Computed values

We ran optB88-vdW on neutral antisite antimony on the gallium sublattice (Sb_Ga) (next to 2 P and 2 Sb) in Ga3In3P2Sb4 (Cm, #8) (36-atom cell) and found that its average DOS within approximately ±0.4 eV of the Fermi level is 0.124 states/eV per atom.
We ran HISS on a two-dimensional (2D) nanosheet of CuSO4 (copper(II) sulfate) (P2_1/m, #11) (2 layers) (remark: not the ground state) and found that its largest local magnetic moment (spin contribution) is 0.790 Bohr magnetons.
We ran r²SCAN on the (010) face of LaN2 (C2/c, #15) (6.1 Å film) and found that its surface formation energy is 1.1 J/m^2.
When IrRu3 (Pmmn, #59) is calculated with WC, the calculated electronic band gap is 0.0 eV.
When the (101) face of Cs2TeCl4Br2 (I4/mmm, #139) (12.2 Å film) is calculated with HSE06, the CBM depth below vacuum is 3.2 eV.
We ran PBEsol on the (010) face of GeO2 (germania) (Pna2_1, #33) (7.2 Å film) and found that its CBM depth below vacuum is 5.6 eV.
We ran r2SCAN+rVV10 on SnMn2MgO6 (R3, #146) and found that its largest local magnetic moment (spin contribution) is 4.057 Bohr magnetons.
When chromium on the copper site (Cr_Cu) in stannite-type CZTS (1 in 8) is calculated with r2SCAN+rVV10, the calculated E_gap (HOMO-LUMO) is 0.000 eV.
We ran r²SCAN on phosphorus on the sulfur site (P_S) in Ag3SbS2Se2 (C2, #5) (1 in 8) and found that its calculated E_gap (HOMO-LUMO) is 0.000 eV.
When NiCuO2 (P6_3/mmc, #194) is calculated with r²SCAN, the average DOS within approximately ±0.4 eV of the Fermi level is 0.420 states/eV per atom, the spin polarisation near the Fermi level is 94.64 % and the largest local magnetic moment (spin contribution) is 1.080 Bohr magnetons.
We ran PBEsol on a two-dimensional (2D) nanosheet of CoO8Cl2 and found that its CBM depth below vacuum is 6.5 eV.
We ran r2SCAN+D3(BJ) on Ru3Ba4O10 (Cmce, #64) and found that its average DOS within approximately ±0.4 eV of the Fermi level is 0.325 states/eV per atom, its spin polarisation near the Fermi level is -54.37 % and its largest local magnetic moment (spin contribution) is 1.071 Bohr magnetons. As measured, it has an ordered moment of 1 μB (for Ru, roughly, the largest, on the Ru at the trimers' ends).